First-principles data

Task: estimate the DFT-PBEsol result for orthorhombic intermetallic RhCo2Ni (Pmm2) (+1.5% biaxial strain in the (001) plane).
Answer: distance from Co to its farthest first-shell neighbor 2.593 angstrom and strain along the (001) plane normal -1.134 %

Task: estimate the DFT-r2SCAN result for rhombohedral intermetallic Ti3Ru4Zn (R-3m).
Answer: volume per atom 14.1 Å3/atom

Q: What does DFT (LDA) give for Ga2NSb (P3m1) (+1.5% shear strain between [1-100] and [0001]) (remark: doubtful)?
A: The ΔE vs. the undeformed cell is 0.260 meV atom⁻¹.

Q: What does HISS give for orthorhombic intermetallic FeSnPb (Ima2) (spins alternating (001) planes)?
A: The volume per atom is 22.1 Å3/atom.

Q: What does DFT-PBEsol give for rhombohedral ScTlS2 (scandium thallium sulfide) (R-3m)?
A: The density is 5.849 g/cm3, the mean nearest-neighbor separation is 2.716 angstrom, the lattice constant a is 3.740 angstrom, the lattice parameter c is 22.05 angstrom and the mean bond length between the Sc site and its 6 nearest neighbours is 2.579 angstrom.

Q: What does DFT-PBEsol give for cubic intermetallic TaNi3 (Pm-3m)?
A: The N(E) within ~0.2 eV of EF is 1.978 states/eV per atom, the average Fermi velocity is 1.402 10⁵ m/s, the GH is 9.25 GPa, the Hill-averaged Young's modulus is 27.39 GPa, the C11 is 275.6 GPa and the C12 is 218.6 GPa.

Task: estimate the MACE-MPA-0 (machine-learned potential) result for tetragonal intermetallic Zr3Co2Cu (P4/mmm) (+1% biaxial strain in the (001) plane).
Answer: volume per atom 16.8 Å3/atom

Task: estimate the rVV10 result for monoclinic Nb2Mo3Se10 (niobium molybdenum selenide) (Cm) (at 3 GPa).
Answer: volume per atom 20.6 Å3/atom

Task: estimate the DFT-HSE06 result for orthorhombic intermetallic V2Cu (Fmmm).
Answer: calculated band gap 0.00 eV

Task: estimate the WC result for orthorhombic intermetallic TaCu6Al5 (Cmmm).
Answer: calculated band gap 0.00 eV

Task: estimate the DFT-PBEsol result for orthorhombic intermetallic Zr8Co3Cu (C222) (+1% biaxial strain in the (010) plane).
Answer: N(E) within ~0.4 eV of EF 1.210 states/eV per atom, ΔE vs. the undeformed cell 1.153 meV atom⁻¹ and mean in-plane normal stress in the tension-positive convention 0.983 GPa

Q: What does HSE12 give for monoclinic HfZr3Si8 (hafnium zirconium silicide) (Pm) (remark: doubtful: it includes the strain energy of another functional's geometry)?
A: The total energy with respect to the Cm-ordered phase is 0.126 meV atom⁻¹.

Task: estimate the DFT-r2SCAN result for tetragonal NaAlSi (sodium aluminum silicide) (P4/nmm) (+2% biaxial strain in the (001) plane).
Answer: volume per atom 21.2 Å3/atom
When unstrained NaAlSi (P4/nmm) is measured, the volume is 21.03 Å³/atom (diffraction).

Task: estimate the r2SCAN+D3(BJ) result for triclinic C22H12S4 (P-1) (at 3 GPa) (remark: doubtful: the cell isn't fully relaxed).
Answer: reciprocal of the direction-averaged inverse hole effective mass 3.512 mₑ

Q: What does DFT (LDA) give for hexagonal TiSe2 (titanium selenide) (P63/mmc) (remark: doubtful: it includes the strain energy of another functional's geometry)?
A: The E_f is -1.00 eV/atom.

Q: What does DFT-r2SCAN give for monoclinic CO2 (P21/c)?
A: The lowest optical phonon frequency at Γ (imaginary shown as negative) is -213.8 cm⁻¹, the ⟨ε∞⟩ is 3.279 and the direction-averaged n(0) is 1.811.
As measured, CO2 (solid, Pa-3) has a refractive index of 1.41 (at 589 nm).

Task: estimate the DFT-r2SCAN result for monoclinic Sr2Ta2O7 (strontium tantalum oxide) (C2/m) (remark: doubtful).
Answer: reciprocal of the direction-averaged inverse hole effective mass 1.721 mₑ

Q: What does DFT-r2SCAN give for trigonal ZnHg2SSe2 (P3m1) (at 6 GPa)?
A: The lattice constant a is 3.797 angstrom, the lattice parameter c is 9.519 angstrom, the density is 9.172 g/cm3, the mean nearest-neighbor separation is 2.666 angstrom, the d_min(Hg–first shell) is 2.746 angstrom and the distance from Hg to its farthest first-shell neighbor is 2.798 angstrom.

Q: What does GW (G₀W₀@r2SCAN) give for monoclinic Mg8TiSi3O16 (Pm)?
A: The calculated lowest direct band-gap energy E_dir is 7.955 eV.

Task: estimate the MACE-MPA-0 (machine-learned potential) result for tetragonal Ba2GaNbO6 (barium gallium niobium oxide) (P4/mmm) (remark: without LO-TO splitting).
Answer: top zone-centre optical mode 652 cm⁻¹

Task: estimate the LAK result for orthorhombic intermetallic Pt3Ir2CuAl6 (Cmmm) (on the lattice of Pt3Ni2CuAl6).
Answer: N(E) within ~0.4 eV of EF 0.265 states/eV per atom

Q: What does r2SCAN+D3(BJ) give for Ni2Se3S (C2/m) (+1.5% biaxial strain in the (010) plane)?
A: The lattice constant a is 11.68 angstrom, the lattice constant b is 3.469 angstrom, the lattice parameter c is 11.61 angstrom, the density is 6.091 g/cm3, the mean nearest-neighbor separation is 2.336 angstrom and the d_min(Ni–first shell) is 2.256 angstrom.

Task: estimate the OFR2 result for cubic Sr2RuAlSe6 (strontium ruthenium aluminum selenide) (Fm-3m).
Answer: N(E) within ~0.2 eV of EF 0.805 states/eV per atom, DOS spin polarization near EF 8.23 % and largest atomic spin magnetic moment 1.053 μ_B

Q: What does r2SCAN+rVV10 give for La4Ga3FeO12 (P-1)?
A: The E_f is -2.99 eV/atom.